Simulation summary

According to rSCAN, Al2PAs (R3m) (+0.5% biaxial strain in the (0001) plane) has a calculated smallest direct gap of 2.618 eV.

According to DFT (PBE), GeSiO4 (P6_3) (at 12 GPa) has a volume of 14 Å³ per atom.

At the DFT (PBE) level, rutile GeO2 (P42/mnm) (+0.5% biaxial strain in the (001) plane) shows a lattice constant a of 4.509 Å, a lattice constant c of 2.899 Å, a density of 5.896 g/cm³, a mean distance to the nearest neighbour of 1.900 Å, a shortest distance from Ge to its first shell of neighbours of 1.900 Å and a longest distance from Ge to its first shell of neighbours of 1.961 Å. In the lab, unstrained GeO2 (tetragonal, P42/mnm) shows a = 4.396, c = 2.863 Å and a density of 6.24 g/cm³.

At the PW91 level, AsSb (Cmc21) shows a calculated band gap of 0.0 eV. In the lab, AsSb (R3m) shows a band gap of 0 eV (metallic, no gap).

At the DFT (PBEsol) level, the titanium vanadium oxide Ti3VO8 (C222) (-3% uniaxial strain along [100]) shows a calculated band gap of 0.0 eV.

At the r²SCAN+rVV10 level, Ga3B3N5As (P3m1) shows a density of 5.307 g/cm³, a mean distance to the nearest neighbour of 1.720 Å, a lattice constant a of 2.805 Å, a lattice constant c of 17.75 Å and a mean distance from the As site to its first shell of neighbours of 2.444 Å.

At the DFT (PBEsol) level, Cd4HgS5 (P3m1) (-0.8% uniaxial strain along [0001]) shows a hole mass (harmonic mean over directions) of 0.257 m_e, an energy relative to the unstrained cell of 0.393 meV/atom and a uniaxial stress, positive in tension of -0.510 GPa.

At the DFT (PBEsol) level, MgZnO2 (R3m) (at 2 GPa) shows a hole mass (harmonic mean over directions) of 0.783 m_e.